Computed values

- Zn6S3Se2Te (space group P3m1), neutral O interstitial, 36-atom cell, from the pure elements: BEEF-vdW (remark: doubtful: it includes the strain energy of another functional's geometry) ΔE_f -0.11 eV
- Nb12Al13Co (space group Cm), near configuration: r2SCAN meta-GGA electronic DOS in a window of about ±0.4 eV centered on the Fermi energy 0.555 states/eV per atom
- ilmenite-type ZnSiO3 (space group R-3), In substituting for Si, 1 in 8: DD-RSH-CAM calculated largest energy gap near the Fermi level 5.361 eV, calculated highest occupied to lowest unoccupied eigenvalue gap 0.000 eV, total magnetic moment per cell 1 Bohr magnetons, largest single-site spin moment (m_max) 0.161 Bohr magnetons
- Sc2Ru3Ni (space group R-3m): DFT-LDA electronic DOS in a window of about ±0.4 eV centered on the Fermi energy 0.867 states/eV per atom
- KP2BiS6 (space group P21), selenium replacing sulfur (site 2 of 6), substitution level 1/24: HSE06 hybrid DFT calculated largest energy gap near the Fermi level 3.138 eV, calculated highest occupied to lowest unoccupied eigenvalue gap 3.138 eV; vs experiment: KP2BiS6 (P21): optical gap 2.3 eV (give or take 0.1, at room temperature, by diffuse reflectance, on a powder)
- ScAgTe2 (space group R3m): DFT-LDA calculated direct gap E_g,dir 0.888 eV
- SnGe5Si2 (space group Pmm2), lead replacing tin, substitution level 1/4: DFT (PBEsol) substitutional energy 0.69 eV
- IrNi3B2, thin film exposing the (100) face, ~11 Å thick ({111} of the parent cubic lattice): r2SCAN meta-GGA electronic DOS in a window of about ±0.2 eV centered on the Fermi energy 0.485 states/eV per atom
- La5Co2Ge (space group Fmmm), neutral germanium vacancy defect, pure-element reservoirs, 32-atom supercell: DFT-LDA (remark: doubtful: it includes the strain energy of another functional's geometry) ΔE_f 2.35 eV
- LaNb2Al4 (space group I4/mmm), (100) surface, 14.0 Å film: HSE03 calculated energy gap 0.00 eV
- (010)-oriented Sb4Se3Te3 surface (space group Immm), 6.0 Å thick film: HISS vacuum work function 4.05 eV
- Au7Al5 (space group C2/m), silver replacing gold (next to 4 Al and 9 Au), substitution level 1/21: DFT-LDA electronic DOS in a window of about ±0.4 eV centered on the Fermi energy 0.273 states/eV per atom